First-principles data

According to r2SCAN, Fe₃Si₄ (iron silicide) (space group #12) (ferromagnetic (010) planes stacked antiferromagnetically) has a volume of 13 Å³/atom.

At the HISS level, intermetallic ScOs₂ (space group #227) shows a volume of 16 Å³/atom.

According to PBEsol, RbCdSbCl₆ (space group #149) (biaxial ε∥ = +2.4%, (0001) plane) has a volume of 33 Å³/atom.

At the rVV10 level, C₆H₂Br₂N₂O (space group #19) shows a volume of 14 Å³/atom. Experiment gives C6H2Br2N2O (P212121) a volume of 13.87 Å³/atom (200 K, diffraction).

At the PET-OMat-S (machine-learned potential) level, intermetallic Ba₃LaZn₄ (space group #123) shows a volume of 33 Å³/atom.

At the HSE06 level, W (space group Cccm) shows a volume of 16 Å³/atom. Measurements on W (Im-3m) find a volume of 15.85 Å³/atom (298 K, diffraction).

At the PBEsol level, CaFeIrGe2 (space group I-4m2) (+1.5% biaxial strain in the (100) plane) shows a volume of 17 Å³/atom.

At the HSE06+D3 level, C₁₀H₄N₂S₂ (space group #2) (biaxial ε∥ = +1%, (010) plane) shows a volume of 13 Å³/atom. In the lab, unstrained C10H4N2S2 (P-1) shows a volume of 12.78 Å³/atom (173 K, diffraction).

At the LDA level, chalcopyrite CuGaS2 (space group I-42d) (-1.2% biaxial strain in the (110) plane) shows a volume of 18 Å³/atom. When unstrained CuGaS2 (I-42d) is measured, the volume is 18.72 Å³/atom (diffraction).

According to PET-OMat-S (machine-learned potential), B₄P₃As (space group #121) has a volume of 12 Å³/atom.

According to PET-OMat-S (machine-learned potential), W2MoCo3 (space group Pmm2) (-1.2% biaxial strain in the (010) plane) has a volume of 13 Å³/atom.

According to PBEsol, intermetallic CrFe₃PtNi (space group #25) (pressure: 2.5 GPa) (remark: doubtful) has a volume of 12 Å³/atom.

At the PET-OMat-S (machine-learned potential) level, TiTa2Cu (space group P4mm) shows a volume of 16 Å³/atom.

At the r2SCAN level, intermetallic Ti₅WV₄ (space group #123) (pressure: 4 GPa) shows a volume of 15 Å³/atom.

At the r2SCAN-L level, intermetallic Ta₂IrAl₃ (space group #194) shows a volume of 15 Å³/atom.

At the LDA level, W₂Fe₃Si (tungsten iron silicide) (space group #194) (FM configuration) shows a volume of 12 Å³/atom.